Calculated properties

## B20 iron germanide
DFT-r2SCAN results
net magnetic moment: 0.00 μB per atom
measured: saturation moment per atom 0.5 μB (cubic B20)

## B1 Cu2 H2 Li1 O10 P2 in C2/c, monoclinic
DFT-r2SCAN results
net magnetic moment: 0.11 μB per atom

## Mo2S5 in R-3m
r2SCAN+rVV10 results
remark: the magnetic order is undecided
net magnetic moment: 0.03 μB per atom

## TiAuP in C2/m
r2SCAN+rVV10 results
net magnetic moment: 0.00 μB per atom

## Al1 In1 O3 in P21/c, monoclinic
r2SCAN+rVV10 results
net magnetic moment: 0.00 μB per atom

## MnPd2Au2 in C2/m
DFT-r2SCAN results
net magnetic moment: 0.00 μB per atom

## As2 Pt1 Y2 in P63/mmc, hexagonal
DFT-r2SCAN results
net magnetic moment: 0.00 μB per atom

## ScSb3Te6 in C2/m
r2SCAN+rVV10 results
net magnetic moment: 0.00 μB per atom

## As2 Ba2 Be2 Mn2 Te3 in I-4m2, tetragonal
r2SCAN+rVV10 results
net magnetic moment: 0.00 μB per atom

## Cu1 Pt1 S2 in I41/amd, tetragonal
r2SCAN+rVV10 results
net magnetic moment: 0.00 μB per atom

## Ge1 Ti2 Zn3 in Cmcm, orthorhombic
DFT-r2SCAN results
net magnetic moment: 0.00 μB per atom

## Fe1 N4 Sr3 Y1 in P21/c, monoclinic
DFT-r2SCAN results
net magnetic moment: 0.00 μB per atom

## Co1 Ge1 N1 S2 in P4/mmm, tetragonal
r2SCAN+rVV10 results
net magnetic moment: 0.00 μB per atom

## AlMo4N5 in R3m
DFT-r2SCAN results
net magnetic moment: 0.00 μB per atom

## In4C4PH12F13 in R3m
DFT-r2SCAN results
net magnetic moment: 0.00 μB per atom

## InTi3N3 in P4/mmm
DFT-r2SCAN results
net magnetic moment: 0.00 μB per atom

## Bi1 Cr1 Ge1 O5 in C2/c, monoclinic
r2SCAN+U+rVV10 results
net magnetic moment: 0.00 μB per atom

## Cu2 F1 P1 in C2/m, monoclinic
r2SCAN+rVV10 results
net magnetic moment: 0.00 μB per atom

## C1 Cl4 Gd1 O1 Y3 in P3m1, trigonal
DFT-r2SCAN results
net magnetic moment: 0.00 μB per atom

## O5 Ru1 Sr1 in P4/mcc, tetragonal
DFT-r2SCAN results
net magnetic moment: 0.00 μB per atom

## H2 K2 O1 Zn1 in Cmcm, orthorhombic
DFT-r2SCAN results
net magnetic moment: 0.00 μB per atom

## Nb1 O5 Ti2 in P4/mmm, tetragonal
r2SCAN+U results
remark: the magnetic order is undecided
net magnetic moment: 0.12 μB per atom

## Cl6 Cs2 Mn1 in Fm-3m, cubic
r2SCAN+U+rVV10 results
net magnetic moment: 0.00 μB per atom

## YSe2F in Pmmm
r2SCAN+rVV10 results
net magnetic moment: 0.00 μB per atom

## Pb3 Rb4 Sn1 in I-4, tetragonal
r2SCAN+rVV10 results
net magnetic moment: 0.00 μB per atom

## Zr2Mn5Sn3 in P3m1
DFT-r2SCAN results
remark: the magnetic order is undecided
net magnetic moment: 0.22 μB per atom

## Mg4HfN4 in Pbam
DFT-r2SCAN results
net magnetic moment: 0.00 μB per atom

## Mg2 N3 Nb1 in P21/c, monoclinic
DFT-r2SCAN results
net magnetic moment: 0.00 μB per atom

## Au1 Ge1 P1 in Cc, monoclinic
r2SCAN+rVV10 results
net magnetic moment: 0.00 μB per atom

## Ca1 S3 V2 in R-3c, rhombohedral
DFT-r2SCAN results
net magnetic moment: 0.00 μB per atom

## Al1 C3 N1 Si2 Ti1 in P3m1, trigonal
DFT-r2SCAN results
net magnetic moment: 0.00 μB per atom

## ordered Sn0.8Si0.2 in P41, tetragonal
DFT-r2SCAN results
net magnetic moment: 0.00 μB per atom